Crystal; Symmetry; Case; Method; Remark; Result; lab value
CaCuGa6; #123; -; DFT-r2SCAN; -; density of states within about 0.2 eV of the Fermi energy 0.191 states/eV per atom; -
Be2Zn2STe3; #115; -; DFT-r2SCAN; -; m_h* (harmonic average over directions) 0.308 m_0; -
LiIn2SbS2; #119; -; DFT-PBEsol; -; "softest optical mode frequency at q = 0 (negative if unstable) 40.34 cm⁻¹; average κ_L at room temperature 7.598 W/m·K; κ_L perpendicular to c at room temperature 9.361 W/m·K; phonon thermal conductivity along the c-axis at room temperature 4.072 W/m·K; Tr(κ_L)/3 at room temperature with zero isotopic mass variance 7.628 W/m·K"; -
B2Cl3I3; Pm; at 1.5 GPa; G0W0+BSE; -; "exciton binding energy (lowest direct state) 1.831 eV; first bright exciton energy E_X 4.622 eV; n(589 nm) with excitonic effects 1.860"; -
geikielite (MgTiO3); #148; -; SOGGA; -; low-frequency dielectric constant 18.6; static permittivity 17 (ceramic, at 5 GHz)
MgCuAl4; #12; -; MACE-MPA-0 (machine-learned potential); without LO-TO splitting; ω_max(Γ) 301 cm⁻¹; -
YInF4; C2/c; -; DFT-PBEsol; -; heat of formation -3.25 eV/atom; -
chalcopyrite CuBSe2; -; -3% uniaxial strain along [110]; rVV10; -; calculated direct band gap 1.551 eV; -
BeZn2Te3; #156; -; DFT-PBEsol; -; softest optical mode frequency at q = 0 (negative if unstable) 37.76 cm⁻¹; -
TiTaN2; #59; on the lattice of TiMoN2; DFT-HSE06; -; calculated band gap 0.00 eV; -
Nb2CuCS2; #156; at 2.5 GPa; DFT-r2SCAN; -; softest optical mode frequency at q = 0 (negative if unstable) 96.42 cm⁻¹; -
Pt5Se6Te4; P3m1; +0.75% uniaxial strain along [11-20]; DFT (LDA); -; density of states within about 0.4 eV of the Fermi energy 0.347 states/eV per atom; -
AgSnSb; F-43m; +2.25% uniaxial strain along [001]; PET-OMat-S+D3(BJ) (machine-learned potential); -; cell volume per atom 25.8 A^3/atom; -
SO2; P212121; at 4 GPa; PET-OMat-S+D3(BJ) (machine-learned potential); without LO-TO splitting; ω_max(Γ) 1244 cm⁻¹; SO2 (Aea2) at ambient pressure: highest zone-centre phonon 1322 cm⁻¹ (infrared absorption)
BaSr5SPo3Te2; #8; -; DFT-PBEsol; -; "m_h* (harmonic average over directions) 0.321 m_0; G_VRH 20.90 GPa; VRH-averaged elastic modulus E 52.26 GPa; Poisson's ratio (Hill) 0.250; isotropic aggregate V_P 3.330 km/s"; -
CsHI2; #140; -; DFT-r2SCAN; -; "cell parameter a 8.393 Å; c-axis lattice parameter 9.747 Å; volumetric mass density 3.751 g cm⁻³; average nearest-neighbor distance 2.431 Å"; -
BaZnO2; #63; +1% biaxial strain in the (010) plane; DFT-HSE06; -; "calculated direct band gap 3.825 eV; strain energy E_s 1.636 meV atom⁻¹; ⟨σ_∥⟩ (tension positive) 1.698 GPa"; -
ordered Cd0.25Mg0.75Te; #160; -; DFT-PBEsol; -; calculated band gap 1.59 eV; Cd0.25Mg0.75Te (alloy, F-43m): band gap 2.8 eV (film)
SeTe2; #1; -; rVV10; doubtful: the cells may differ in a second way, such as a distortion that only some of them made, so their differences needn't come from the stated change; softest optical mode frequency at q = 0 (negative if unstable) 45.49 cm⁻¹; -
TiPdGe; #189; +1% uniaxial strain along [11-20]; MS2; -; calculated band gap 0.00 eV; -
BaSeSO6; #146; +1.6% biaxial strain in the (0001) plane, other dimensions held; r2SCAN+D3(BJ); -; "strain energy E_s 1.759 meV atom⁻¹; ⟨σ_∥⟩ (tension positive) 0.839 GPa"; -
GaAl3P2As2; #38; at 6 GPa; DFT-PBEsol; without LO-TO splitting; ω_max(Γ) 458 cm⁻¹; -
1T-VSe2; -; -0.8% biaxial strain in the (0001) plane; r2SCAN+D3(BJ); -; "density of states within about 0.2 eV of the Fermi energy 0.515 states/eV per atom; average Fermi velocity 1.827 10⁵ m/s; near-E_F spin polarization 81.34 %; highest spin moment of any atom 1.287 μB; strain energy E_s 1.156 meV atom⁻¹; ⟨σ_∥⟩ (tension positive) -1.155 GPa"; -
RbCd4P2As; R-3m; +1% biaxial strain in the (0001) plane; DFT-HSE06; -; calculated band gap 0.50 eV; -